PBE+U gives BaCr2Mo2O11 (R-3m) a highest spin moment of any atom of 1.840 μ_B.
HSE06@PBE gives Ba3BPO7 (P63mc) a calculated minimum direct band gap of 5.112 eV.
PET-OMAD-S (machine-learned potential) gives ZnSiN2 (P-6m2) (remark: without LO-TO splitting) a highest Γ-point phonon frequency of 642 cm-1.
PBEsol gives AgCuSe (P4/nmm) (+1.5% [110] uniaxial strain) an energy difference ΔE with respect to the unstrained lattice of 0.275 meV atom⁻¹ and a stress along the uniaxial loading direction (positive for tension) of 0.350 GPa.
PBE predicts that MnFePtNi (Cmmm) (P = 1.5 GPa) has a calculated energy gap of 0.00 eV.
r2SCAN gives ordered Ba0.5Sr0.5HfO3 (Imm2) (+2.25% shear deformation between [100] and [010]) an average distance from each atom to its closest neighbor of 2.192 Å, a shortest Sr nearest-neighbour distance of 2.625 Å and a first-shell Sr bond distance (max.) of 2.740 Å.
r2SCAN predicts that a 2D sheet of WSSe (ε_biax = -1.6% in plane) has a calculated minimum direct band gap of 2.026 eV.
PBEsol predicts that MgLu2Ga (Fm-3m) (on the lattice of MgLu2Al) has an average distance from each atom to its closest neighbor of 3.075 Å and an avg. NN distance at the Ga site (8 neighbors) of 3.075 Å.
PBE gives Ta2O5 (Cmmm) (+3% uniaxial strain along [100]) a lowest optical-branch frequency at the BZ center (negative for an imaginary mode) of -72.69 cm-1.
LDA gives Ni3In2Sb2 (C2/m) (+4.5% shear strain between [100] and [010]) a N(E) within ~0.2 eV of EF of 0.495 states/eV per atom.
PBE gives a sheet of ScSbSeTe2 (remark: without LO-TO splitting) a highest Γ-point phonon frequency of 243 cm-1.
PBE gives ScSr2VO6 (P4/mmm) a N(E) within ~0.2 eV of EF of 0.115 states/eV per atom.
PET-OMAD-S+D3(BJ) (machine-learned potential) gives CaCdF4 (P4/mmm) (+0.8% (100) biaxial strain) a volume per atom of 13.0 Å³/atom.
GW (G0W0 from PBE) gives HfSSe (P3m1) a calculated energy gap of 1.32 eV.
PBE predicts that Sr2HfSnO6 (I4/m) has a lowest optical-branch frequency at the BZ center (negative for an imaginary mode) of -80.42 cm-1, an orientationally averaged electronic relative permittivity εr,∞ of 4.237, a directionally averaged long-wavelength refractive index of 2.058 and a birefringence (ne − no) of 0.028.
HSE06@PBE predicts that a 2D sheet of ordered BiInSe1.5Te0.5S (remark: doubtful) has a CBM depth below vacuum of 4.53 eV.
r2SCAN gives CaFe2P2 (I4/mmm) a volume per atom of 14.4 Å³/atom. When it is measured, the volume is 14.84 Å³/atom (diffraction).
PBEsol gives Li2HfMoO6 (R3) (-1.6% biaxial strain in the (0001) plane) a unit cell dimension a of 5.131 Å, a unit cell dimension c of 14.15 Å, a density of 5.933 g cm⁻³, an average distance from each atom to its closest neighbor of 1.926 Å, a shortest O nearest-neighbour distance of 1.823 Å and a first-shell O bond distance (max.) of 2.100 Å.
PBE gives Ga5AlSb6 (C222) (-1.5% biaxial strain in the (001) plane) a unit cell dimension a of 6.126 Å, a lattice parameter b of 18.37 Å, a unit cell dimension c of 6.299 Å, a density of 5.181 g cm⁻³, an average distance from each atom to its closest neighbor of 2.676 Å and a shortest Al nearest-neighbour distance of 2.682 Å.
SevenNet-0 (machine-learned potential) predicts that PtPd2 (I4/mmm) (+1% [100] uniaxial strain) has a volume per atom of 15.6 Å³/atom.
PBE gives Ge2V3C3Sn2 (P3m1) a volume per atom of 17.0 Å³/atom.
PBEsol predicts that ilmenite-type MnGeO3 (R-3) (+2.4% biaxial strain in the (0001) plane, other dimensions held) (remark: doubtful) has an energy difference ΔE with respect to the unstrained lattice of 15.67 meV atom⁻¹.
PBEsol predicts that In2Al3NP4 (Cm) (+2% biaxial strain in the (010) plane) has a volume per atom of 20.4 Å³/atom.
WC predicts that tetragonal KNbO3 (-2.25% [110] uniaxial strain) has a volume per atom of 12.7 Å³/atom. Experimentally, unstrained KNbO3 (P4mm) has a volume of 12.98 Å³/atom (diffraction).